Computed values

Sr-Mn-Sn compound SrMnSn [P4/nmm, no. 129], on the lattice of BaMnSn by HSE06 -> net magnetic moment 0.00 μB per atom
Mn-Co-Al compound MnCo$_{2}$Al [Fm$\bar{3}$m, no. 225] by PBEsol -> net magnetic moment 1.00 μB per atom [experimental value: saturation moment per atom 1.01 μB (bulk)]
Ni-Ir compound Ni$_{2}$Ir [P$\bar{6}$m2, no. 187] by optB88-vdW -> net magnetic moment 0.26 μB per atom
Mn-Ni-Cu compound MnNiCu [I4mm, no. 107] by AM05+SOC -> net magnetic moment 1.31 μB per atom
Sr$_{2}$Cr$_{3}$As$_{2}$O$_{2}$ [I$\bar{4}$m2, no. 119], at 12 GPa by HSE06 -> net magnetic moment 0.33 μB per atom
NiPt2Pd [P4/mmm] by r²SCAN+rVV10 -> net magnetic moment 0.50 μB per atom
manganese iron silicide MnFe$_{2}$Si [Fm$\bar{3}$m, no. 225], -0.8% biaxial strain in the (110) plane by LDA -> net magnetic moment 0.75 μB per atom [experimental value: unstrained MnFe2Si (Fm-3m): saturation moment per atom 0.65 μB (magnetization)]
Cr-Mo compound CrMo [Fd$\bar{3}$m, no. 227], on the lattice of VMo by LDA -> net magnetic moment 0.00 μB per atom
V-Ru-Au-Zn compound VRuAuZn [F$\bar{4}$3m, no. 216] by optB88-vdW+SOC -> net magnetic moment 0.31 μB per atom
FeGeO$_{3}$ (iron metagermanate) [Pmma, no. 51], on the lattice of CuGeO3 by rVV10 -> net magnetic moment 0.81 μB per atom
Pt-Ni-Au compound Pt$_{3}$Ni$_{2}$Au [P4/mmm, no. 123], at 10 GPa by PBEsol+SOC -> net magnetic moment 0.27 μB per atom
Sc-Co-Pt-Ag compound Sc$_{2}$Co$_{3}$PtAg$_{2}$ [Fmmm, no. 69] by PBEsol -> net magnetic moment 0.31 μB per atom
Cr-Cu compound CrCu$_{3}$ [Pm$\bar{3}$m, no. 221] by rVV10 (remark: not the ground state) -> net magnetic moment 1.03 μB per atom
CuC4N2H4Cl2 [C2/m], at 6 GPa by rVV10 -> net magnetic moment 0.08 μB per atom
CuSO4 [I-4], on the lattice of AgSO4 by r²SCAN -> net magnetic moment 0.17 μB per atom
L12 TiCo$_{3}$ [Pm$\bar{3}$m, no. 221], -2.4% biaxial strain in the (111) plane by PBEsol -> net magnetic moment 0.08 μB per atom
ThCr2Si2-type GdIr$_{2}$Si$_{2}$ by LDA+U -> net magnetic moment 0.00 μB per atom
CrN (chromium(III) nitride) [P$\bar{6}$2m, no. 189] by PBEsol -> net magnetic moment 0.22 μB per atom
MnF$_{3}$ (manganic fluoride) [R$\bar{3}$c, no. 167], on the lattice of CoF3 by r²SCAN+rVV10 -> net magnetic moment 1.00 μB per atom
barium zirconium iron oxide Ba$_{2}$ZrFeO$_{6}$ [Fm$\bar{3}$m, no. 225] by r²SCAN+SOC -> net magnetic moment 0.40 μB per atom
Ti-Au-Cu compound TiAu$_{2}$Cu [P4mm, no. 99] by r²SCAN -> net magnetic moment 0.26 μB per atom
Ni4N [Pm-3m], -2.4% biaxial strain in the (001) plane, other dimensions held by OFR2 -> net magnetic moment 0.24 μB per atom
Pt-Ni compound PtNi$_{5}$ [Cmmm, no. 65] by HSEsol -> net magnetic moment 0.85 μB per atom
Hf2VW [Fm-3m] by optPBE-vdW -> net magnetic moment 0.68 μB per atom